At the SCAN level, CsPbBr2I (P4/mmm, No. 123) (-0.8% biaxial strain in the (100) plane) shows a computed min. direct gap of 1.485 eV.
According to HSE06@PBE, NaMgP (P63mc, No. 186) (+2.25% biaxial strain in the (0001) plane, other dimensions held) has a computed min. direct gap of 1.660 eV.
At the DFT (PBE) level, TaNb2VO10 (Pm) (-1.5% uniaxial strain along [100]) shows a computed min. direct gap of 2.172 eV.
According to PBE0, hafnium trisulfide (HfS3) (P21/m, No. 11) (+3% biaxial strain in the (001) plane) has a computed min. direct gap of 2.966 eV. As measured, HfS3 (monoclinic ZrSe3-type, P21/m) has a smallest direct gap of 2.3 eV (nanostructure, UV-vis-NIR absorption).
At the HSE06@PBE level, CsCl-type rubidium chloride (+0.5% biaxial strain in the (110) plane) shows a computed min. direct gap of 6.489 eV. As measured, unstrained RbCl (Fm-3m) has a band gap of 8.3 eV.
At the PW91 level, Pb7GeO8 (Cm) (on the lattice of Sn7GeO8) shows a computed min. direct gap of 1.129 eV.
According to HSE06@PBE, PbSi7C8 (P3m1) has a computed min. direct gap of 1.655 eV.
According to hybrid DFT (HSE06), InGaS2 (P-6m2, No. 187) (at 0.5 GPa) has a computed min. direct gap of 1.950 eV.
At the hybrid DFT (HSE06) level, germania (GeO2) (Pa-3, No. 205) shows a computed min. direct gap of 2.368 eV. When GeO2 (rutile, P42/mnm) is measured, the band gap is 4.6 eV.
At the GW (G₀W₀@PBE) level, PbMgSeTe (R3m, No. 160) shows a computed min. direct gap of 1.489 eV.
At the DFT (PBEsol) level, PZT 50/50 (Pb2ZrTiO6) (R3m, No. 160) shows a computed min. direct gap of 2.692 eV.
According to DFT-LDA, Hf3Si3N8 (Pm) (on the lattice of Ge3Si3N8) has a computed min. direct gap of 1.557 eV.